[PET-OMat-S (machine-learned potential)] Cr2MoVN4 in P-6m2, P-6m2 order with 9% unlike pairs: elastic modulus C44 = 215.0 GPa, highest Γ-point phonon frequency of the simulation cell = 642.1 cm^-1, energy relative to the P-6m2 ordering with 18% unlike pairs = 13.06 meV/atom, VRH Poisson's ratio = 0.223, longitudinal sound velocity v_l (polycrystalline) = 9.174 km s⁻¹, S-wave velocity of the polycrystalline material = 5.478 km s⁻¹
[DFT (LDA)] UAgSi in P6_3/mmc: magnetization M = 0.66 μB/atom
[DFT-PBEsol] AlNbO4 in Cmcm, same cell size and shape as AlVO4 (remark: doubtful: two programs disagree under PBEsol): calculated band gap = 3.72 eV
[DFT (r2SCAN)] Ti4Mo3 in Cm, (010) plane strained biaxially by +1%: D(E) averaged from about 0.2 eV below to about 0.2 eV above E_F = 1.092 states/eV per atom, E_strain = 2.669 meV/atom, average in-plane stress (tensile positive) = 2.591 GPa
[DFT (LDA)] Sr2Ir in Fm-3m: ΔH_f = -0.09 eV atom⁻¹
[EAM (force field)] W5Ta in P4/mmm, (001) plane strained biaxially by +2%: V/N = 16.5 Å³/atom
[evGW0@PBEsol] Pb2Al2O5 in Immm: calculated direct band gap = 3.753 eV
[DFT (r2SCAN)] Co2PdGeSi2 in P4/mmm, 6 GPa: V/N = 11.8 Å³/atom
[DFT-PBEsol] Li3MgRu4Zn4 in Cm: V/N = 13.3 Å³/atom
[PET-OMat-S (machine-learned potential)] Mn2V3Pt2Ni3 in P4/mmm: ΔH_f = -0.22 eV atom⁻¹
[DFT-PBEsol] LaPt4ZnGa2 in R-3m: calculated band gap = 0.00 eV
[DFT-PBEsol] ScTaO4 in Cmmm: ΔH_f = -3.24 eV atom⁻¹
[DFT-PBEsol] PbZnSSe in R3m: ΔH_f = -0.47 eV atom⁻¹
[MACE-MPA-0 (machine-learned potential)] CoPdPt6Ni6 in Cm: compression modulus = 221 GPa
[PET-OMat-S (machine-learned potential)] Sn2Hg2SSeTe2 in R3m (remark: without LO-TO splitting): maximum zone-center phonon frequency (no LO-TO splitting) = 156 cm^-1
[DFT (r2SCAN)] CuHfO3 in R-3: D(E) averaged from about 0.2 eV below to about 0.2 eV above E_F = 0.635 states/eV per atom, spin polarization P close to the Fermi level = -100 %, largest atomic spin magnetic moment = 0.660 μB
[PET-OMat-S (machine-learned potential)] Pb6S2SeTe3 in Pmmm, +1.5% (001) biaxial strain, out-of-plane dimension fixed: E_strain = 4.354 meV/atom, average in-plane stress (tensile positive) = 1.398 GPa
[DFT (r2SCAN)] Ti3Nb2V2N7 in R3m, at 10 GPa: D(E) averaged from about 0.4 eV below to about 0.4 eV above E_F = 0.547 states/eV per atom
[optB88-vdW] NbMo7 in P4/mmm, +3.6% shear strain between [100] and [001]: D(E) averaged from about 0.2 eV below to about 0.2 eV above E_F = 0.558 states/eV per atom
[DFT-PBEsol] Cu2SbSn in Cmmm: ΔH_f = 0.23 eV atom⁻¹
[hybrid DFT (HSE06)] SrIrPd in Imma (remark: without LO-TO splitting): maximum zone-center phonon frequency (no LO-TO splitting) = 210 cm^-1
[hybrid DFT (HSE06)] Ba2AgNiSb2 in P-6m2: calculated band gap = 0.00 eV
[DFT-PBEsol] TiSSe in I2_12_12_1, under uniaxial strain of -1% in the [010] direction: effective mass of electrons = 1.29 m_e
[hybrid DFT (HSE06)] Rb2SiH6 in Fm-3m: effective mass of electrons = 0.44 m_e
[PET-OMAD-S+D3(BJ) (machine-learned potential)] HfTeHI in R3m, +4.5% shear strain between [1-100] and [0001]: E_strain = 3.444 meV/atom, shear stress τ = 1.187 GPa
[HSE06+D3] C6H8N2O4S in P21/m: calculated direct band gap = 4.780 eV
[rev-vdW-DF2] PtBr2I2 in Cmmm: ΔH_f = -0.52 eV atom⁻¹
[PET-MAD-S 1.6 (machine-learned potential)] galena (PbS) in Fm-3m: V/N = 26.8 Å³/atom; vs measured: volume = 26.06 Å³/atom (250 K, diffraction)
[hybrid DFT (HSE06)] Sr3NiN3 in Cmcm: magnetization M = 0.00 μB/atom
[SOGGA] PbSnSeTe in Pmm2, (001) plane strained biaxially by +1.2%: E_strain = 2.252 meV/atom, average in-plane stress (tensile positive) = 1.041 GPa
[WC] Ta3NbRu4 in I4/mmm, under uniaxial strain of +1.6% in the [110] direction: D(E) averaged from about 0.2 eV below to about 0.2 eV above E_F = 0.868 states/eV per atom
[SevenNet-l3i5 (machine-learned potential)] Ru2NiPtSi2 in P4/mmm: elastic modulus C44 = 45.72 GPa, VRH Poisson's ratio = 0.403, longitudinal sound velocity v_l (polycrystalline) = 5.472 km s⁻¹, S-wave velocity of the polycrystalline material = 2.201 km s⁻¹, θ_D from elastic constants = 315.4 K